Computed values

Q: What does revPBE give for the (001) facet of Pt2Mo-type Ni2V (space group Immm) (11.3 Å film) (remark: doubtful: it includes the strain energy of another functional's geometry)?
A: The surface formation energy is 2.47 J m⁻².

Task: estimate the SevenNet-l3i5+D3(BJ) (machine-learned potential) result for a 2D slab of α-platinic oxide (space group P-3m1) (4 layers).
Answer: energy of cleavage 0.71 J m⁻²

Task: estimate the HSE06@PBE result for the (010) surface of Al2GeSiO7 (space group Cm) (7.9 Å film).
Answer: conduction band minimum below the vacuum level 4.04 eV

Q: What does HSE06@PBE give for monoclinic ordered W0.25Mo0.75SeS0.5Te0.5 (space group Pm)?
A: The calculated band gap E_g is 1.20 eV.

Task: estimate the r2SCAN+D3(BJ) result for orthorhombic SnGeCSiO8 (space group Imm2) (remark: doubtful: it includes the strain energy of another functional's geometry).
Answer: mixing energy relative to SnGe2SiO8 and SnC2SiO8 in the Imm2 structure 213.2 meV atom⁻¹

Task: estimate the SevenNet-0 (machine-learned potential) result for rhombohedral Al2GaScO6 (space group R3).
Answer: bulk modulus B_0 167 GPa

Task: estimate the HSE06@PBE result for the (010) facet of orthorhombic MgSiAs2 (magnesium silicon arsenide) (space group Pna21) (12.6 Å film).
Answer: calculated smallest valence-to-conduction band gap at the same k-point 2.168 eV
In the lab, bulk MgSiAs2 (I-42d) shows a band gap of 1.83 eV.

Q: What does GLLB-SC give for SnPtS2Se2 (space group Pm)?
A: The calculated smallest valence-to-conduction band gap at the same k-point is 0.787 eV.

Task: estimate the PBE0@PBE result for a 2D slab of monoclinic ordered Bi2S1.5Se1.5 (space group C2/m) (1 layer).
Answer: conduction band minimum below the vacuum level 4.66 eV

Q: What does PET-MAD-S 1.6 (machine-learned potential) give for the (010) facet of monoclinic ordered Sc0.75Al0.25N (space group C2/m) (7.7 Å film)?
A: The surface formation energy is 3.01 J m⁻².

Task: estimate the PBE result for orthorhombic ordered RbSnCl2.5Br0.5 (space group Cmmm) (remark: doubtful: it includes the strain energy of another functional's geometry).
Answer: E_form -1.41 eV per atom

Task: estimate the PBE+D4 result for the (0001) facet of rhombohedral elemental antimony (space group R-3m) (11.1 Å film).
Answer: WF 4.39 eV
In the lab, Sb (R-3m) shows a work function of 4.7 eV.